cubic cadmium(II) sulfide (space group F-43m), [110]–[001] shear strain: +2.25% by TASK -> hole mass (harmonic mean over directions) 0.441 m_e; vs expt.: unstrained CdS (P63mc): hole mass 0.8 m_e (density-of-states)
monoclinic Sc3CuPd (space group P2/m) by DFT (PBEsol) -> elastic Debye temperature 308.1 K
cubic AuCuSb (space group F-43m) by DFT-LDA -> formation energy 0.08 eV/atom
tetragonal CHN, at a pressure of 2 GPa by DFT-LDA -> lowest optical phonon at the zone centre (negative if imaginary) 306.1 cm⁻¹
trigonal thallium(I) nitrite (space group P3121), biaxially strained by -2.4% in the (0001) plane by HSE06 hybrid DFT -> lattice constant a 5.549 Å, lattice constant c 7.711 Å, density 6.066 g/cm³, mean distance to the nearest neighbour 1.653 Å, shortest distance from Tl to its first shell of neighbours 2.862 Å, longest distance from Tl to its first shell of neighbours 3.323 Å; vs expt.: unstrained TlNO2 (CsCl type, Pm-3m): density 5.7 g/cm³ (single crystal, displacement in xylene); unstrained TlNO2 (P3121): a = 5.549, c = 7.323 Å (neutron powder diffraction)
cubic ZrNi4Sb (space group F-43m), biaxially strained by +2.4% in the (001) plane by r2SCAN meta-GGA -> net magnetic moment 0.18 μB/atom
rhombohedral In5Ga2N7 (space group R3m) by DFT (PBEsol) -> bulk modulus 145 GPa
tetragonal cadmium metaborate (space group I4/m), using the MgB2O4 cell parameters by r²SCAN+D3(BJ) -> calculated smallest direct gap 4.514 eV
monoclinic V2Hf2O7 (space group C2/m) by r2SCAN meta-GGA -> mean distance from the Hf site to its 5 nearest neighbours 2.013 Å
tetragonal ScCu5Sb (space group P4/mmm) by PET-MAD-S 1.6 (machine-learned potential) -> formation energy 0.05 eV/atom
trigonal TiPtS2Se2 (space group P-3m1) by B3PW91 -> calculated smallest direct gap 0.854 eV
monoclinic Cd2HgZnS4 (space group Pm), biaxially strained by -3% in the (001) plane by GLLB-SC -> calculated smallest direct gap 1.759 eV
monoclinic CoCu11 (space group C2/m), biaxially strained by +4.5% in the (010) plane by MEAM (force field) -> volume 12.5 Å³/atom
cubic Cr3Co (space group Pm-3n) by DFT-LDA (remark: doubtful) -> bulk modulus 299 GPa
tetragonal Cd3Hg2S3Te2 (space group I-4m2), +2.4% axial strain in the [001] direction by SevenNet-0 (machine-learned potential) -> volume 30.3 Å³/atom
21H-carborundum, biaxially strained by +2% in the (0001) plane by HSE06 hybrid DFT -> lattice constant a 3.135 Å, lattice constant c 52.56 Å, density 3.124 g/cm³, mean distance to the nearest neighbour 1.890 Å, shortest distance from C to its first shell of neighbours 1.888 Å, longest distance from C to its first shell of neighbours 1.913 Å; vs expt.: unstrained SiC (19H, P3m1): a = 3.08, c = 47.85 Å; unstrained SiC (α (hexagonal), P63mc): density 3.21 g/cm³